Computed values

With DFT (PBE), we obtain for orthorhombic BaNiO3 (barium nickelate) [Pnma] (spin-unpolarized) a ΔEf of -1.7 eV/atom.
In the lab, Ag2WO4 (Fd-3m) shows a band gap of 3.21 eV (powder, diffuse reflectance). With hybrid DFT (HSE06), we obtain for monoclinic Ag2WO4 (silver tungstate) [Cm] a theoretical band gap Eg of 2.3 eV.